With GGA-PBEsol, we obtain for the (010) surface of Al2Ga2P2AsSb (Cm) (8.0 Å film) a calculated electronic band gap of 0.95 eV.
With HSE06@PBE, we obtain for the (11-20) surface of wurtzite ZnTe (P63mc) (10.7 Å film) a calculated electronic band gap of 2.81 eV. As measured, ZnTe (P63mc) has an optical gap of 3.13 eV (nanostructure, 1.5 nm, (11-20) face, UV-Vis absorption).
Calculations on ZnLi<sub>2</sub>Ge(110) surface (F-43m) (8.6 Å slab) with GGA-PBEsol yield a calculated electronic band gap of 0.00 eV.
With GW (G0W0@PBE), we obtain for α-PbCsCl<sub>3</sub> a calculated electronic band gap of 3.39 eV.
With HSE, we obtain for the (001) surface of Sr (Fm-3m) (15.0 Å film) a calculated electronic band gap of 0.00 eV. In experiments on bulk Sr (Fm-3m), the band gap is 0 eV (a metal, no gap).
With GGA-PBE, we obtain for CuAu<sub>2</sub>Pt<sub>3</sub>(100) surface (C2/m) (4.2 Å slab) a calculated electronic band gap of 0.00 eV.
Calculations on SnSiGeO<sub>6</sub> (P1) with LDA yield a calculated electronic band gap of 2.93 eV.
With GGA-PBEsol, we obtain for AlN (Fm-3m) a calculated electronic band gap of 4.55 eV. Experiment gives AlN (phase not stated) a band gap of 6.2 eV (298 K, second group's measurement, ±0.1 eV, optical absorption).
With HSE06@PBE, we obtain for Li<sub>2</sub>GeO<sub>3</sub>(110) surface (Cmc2<sub>1</sub>) (9.5 Å slab) a calculated electronic band gap of 5.26 eV. Experimentally, bulk Li2GeO3 (Cmc21) has an optical gap of 6.0 eV.
Calculations on Al<sub>2</sub>Sc<sub>2</sub>InYN<sub>6</sub> (C2) with B3LYP yield a calculated electronic band gap of 3.15 eV.
Calculations on ordered Ta<sub>0.5</sub>Nb<sub>0.5</sub>AsO<sub>5</sub> (P4mm) with r2SCANh yield a calculated electronic band gap of 4.69 eV.
Calculations on the (001) surface plane of moganite (SiO<sub>2</sub>) (C2/c) (3.4 Å slab) with HSE06@PBE yield a calculated electronic band gap of 6.61 eV. Measurements on bulk SiO2 (amorphous, fused silica) find a band gap of 9.0 eV (298 K).
Calculations on an ultrathin sheet of Sb<sub>2</sub>Te<sub>3</sub> (R-3m) (3-layer stack) with r2SCAN+rVV10 yield a calculated electronic band gap of 0.32 eV. As measured, bulk Sb2Te3 (R-3m) has a band gap of 0.3 eV (300 K).
With HSE, we obtain for ordered Zn<sub>0.5</sub>Cd<sub>0.5</sub>Te (P-4m2) a calculated electronic band gap of 1.86 eV.
With GGA-PBEsol, we obtain for MoWN (R3m) a calculated electronic band gap of 0.00 eV.
Calculations on VSbO<sub>5</sub> (Pm) with GGA-PBEsol yield a calculated electronic band gap of 0.33 eV.